PBEsol run on Nb2Ti2CN3 [Cmmm], -0.75% uniaxial strain along [001] finished: longest N–neighbour distance in the first coordination sphere = 2.230 Å, average transverse strain = 0.223 %
PBEsol run on PtSe2 (platinum selenide), 2D form, -1.5% in-plane biaxial strain (remark: without LO-TO splitting) finished: maximum zone-center phonon frequency (no LO-TO splitting) = 232 cm⁻¹
PET-OMat-S (machine-learned potential) run on Pt4B3 (platinum boride) [C2/c, no. 15] finished: VRH shear modulus G = 59.19 GPa, E_Hill = 161.8 GPa, VRH Poisson's ratio = 0.367, longitudinal wave speed c_L in a polycrystal = 4.234 km s⁻¹, aggregate shear-wave velocity V_S = 1.941 km s⁻¹, elastic-constant Debye temperature T_D = 282.3 K
SevenNet-0 (machine-learned potential) run on Ga2Al2SnO8 (gallium aluminum tin oxide) [C2/m, no. 12] finished: bulk modulus B_0 = 145 GPa
PET-OMat-S (machine-learned potential) run on SnS2 (tin sulfide) [Pa-3, no. 205] finished: VRH shear modulus G = 21.84 GPa, E_Hill = 59.43 GPa, C11 = 89.11 GPa, C12 = 62.12 GPa, C44 = 30.16 GPa, VRH Poisson's ratio = 0.361
PBEsol run on WMoO6 (tungsten molybdenum oxide) [Amm2, no. 38], ε_biax = -2% in the (001) plane finished: wavenumber of the lowest-lying optical phonon at the Brillouin zone centre (negative if imaginary) = 72.26 cm⁻¹
PBE run on AsCl6Cs2Cu [Fm-3m, no. 225], with the lattice vectors of Cs2CuAsBr6 finished: theoretical bandgap = 0.67 eV
rev-vdW-DF2 run on WZrSe4 (tungsten zirconium selenide) [Pmn21, no. 31] finished: density of electronic states g(E) within roughly 0.4 eV on either side of the Fermi level = 0.545 states/eV per atom
PBEsol run on PdIn2 [Immm] finished: density = 9.646 g/cc, mean distance to the closest neighbouring atom = 2.851 Å, unit-cell parameter a = 3.602 Å, b lattice parameter = 3.651 Å, cell length c = 8.798 Å, average of the 12 shortest interatomic distances from the Pd site = 3.049 Å
HSE03 run on Sr2ZnMoO6 [Fm-3m], -2% uniaxial strain along [001] finished: theoretical bandgap = 3.06 eV [experiment: unstrained Sr2ZnMoO6 (I4/m): band gap 2.7 eV (powder, diffuse reflectance)]
PET-MAD-S 1.6 (machine-learned potential) run on In3Al2P5 (indium aluminum phosphide) [R3m, no. 160] finished: VRH shear modulus G = 35.59 GPa, E_Hill = 91.26 GPa, C11 = 123.5 GPa, C12 = 47.56 GPa, C13 = 37.18 GPa, C33 = 138.0 GPa
PBE run on HfIr2NiSi4 (hafnium iridium nickel silicide) [Pm, no. 6], ε_biax = -1.6% in the (010) plane finished: unit-cell parameter a = 4.927 Å, b lattice parameter = 3.821 Å, cell length c = 6.269 Å, density = 10.48 g/cc, mean distance to the closest neighbouring atom = 2.379 Å, d_min(Hf–first shell) = 2.589 Å
PBE run on Ba2GaTaO6 [P4/mmm] (remark: doubtful) finished: directional harmonic mean hole mass ⟨1/m_h*⟩⁻¹ = 1.449 mₑ
revPBE+D3(BJ) run on AlB3N4 [Imm2, no. 44], at a pressure of 1 GPa finished: CBM effective mass = 0.60 mₑ
PBE run on Be [P63/mmc, no. 194] finished: density of electronic states g(E) within roughly 0.2 eV on either side of the Fermi level = 0.068 states/eV per atom
LDA run on normal spinel Mg2O4Sn, at a pressure of 5 GPa finished: theoretical minimum vertical band gap = 2.621 eV